DFT results

| formula | space group | system | theory | remark | highest optical phonon frequency at Γ [1/cm] | expt. |
|---|---|---|---|---|---|---|
| zirconium disulfide (ZrS2) | - | two-dimensional structure | DFT-LDA | without LO-TO splitting | 345 | - |
| zinc-blende ZnS | F-43m | - | DFT-LDA | without LO-TO splitting | 295 | highest zone-centre phonon 278 cm⁻¹ (at 16 K, by Raman scattering) |